Simulation summary

Formula; Symmetry; System; Theory; Remark; Result; observed
Sr2HfZrO6; Fm-3m; -; PBEsol; -; "lattice parameter a 8.230 angstrom; density 6.447 g/cm3; average distance from each atom to its closest neighbor 2.222 angstrom"; -
GeVN2; R-3m; -; PET-OMat-S (machine-learned potential); -; V/N 10.3 Å³ per atom; -
Co3Sn3Si; Cm; biaxial ε∥ = -1%, (001) plane; PET-OMAD-S (machine-learned potential); -; V/N 16.0 Å³ per atom; -
W2S3Se; P3m1; -; PW91; -; computed VBM–CBM gap 0.91 eV; -
Mg2CdZnSe4; P4/mmm; biaxial ε∥ = -1.5%, (110) plane; PBE; doubtful; electronic DOS in a window of about ±0.2 eV centered on the Fermi energy 0.107 states/eV per atom; -
Cs2HfCl6 (cesium hafnium chloride); Fm-3m; -; PBE; -; "ν (Hill average) 0.283; polycrystalline longitudinal elastic wave velocity vl 2.024 km/s; polycrystalline transverse sound velocity 1.114 km/s; Debye temperature (elastic) 113.8 K"; -
perovskite magnesium metagermanate; Pnma; ε_[001] = +3%, uniaxial; PBEsol; -; effective mass of electrons 0.37 m_0; -
HfVO4; R-3m; -; SevenNet-0 (machine-learned potential); -; "elastic tensor component C44 128.3 GPa; ν (Hill average) 0.354; polycrystalline longitudinal elastic wave velocity vl 6.718 km/s; polycrystalline transverse sound velocity 3.189 km/s; Debye temperature (elastic) 495.4 K"; -
InGa2ScN4; P-42m; -; PBE; -; E_form -0.55 eV per atom; -
Eu6AgIn; P-6m2; -; PBEsol; -; E_form -0.20 eV per atom; -
WPN3; Amm2; biaxial ε∥ = +2%, (010) plane; WC; -; electronic DOS in a window of about ±0.2 eV centered on the Fermi energy 0.125 states/eV per atom; -
InAl2PAs2; Imm2; biaxial ε∥ = -2.4%, (010) plane; HSE06@PBE; -; computed smallest direct gap 2.097 eV; -
LaPd2Ga3; P6/mmm; biaxial ε∥ = +2.4%, (10-10) plane; r²SCAN; -; V/N 18.9 Å³ per atom; unstrained LaPd2Ga3 (P6/mmm): volume 18.29 Å³/atom (diffraction)
LaNbO4 (lanthanum niobate); Cmmm; with the lattice vectors of YNbO4; RPBE; -; mh* (harmonic average over directions) 1.222 m_0; -
VSnSe3S; -; sheet, +0.8% biaxial strain in its plane; PBEsol; -; workfunction 5.42 eV; -
Al2AsSb; P-4m2; biaxial ε∥ = +3%, (001) plane; PBEsol; -; strain along the (001) plane normal -3.138 %; -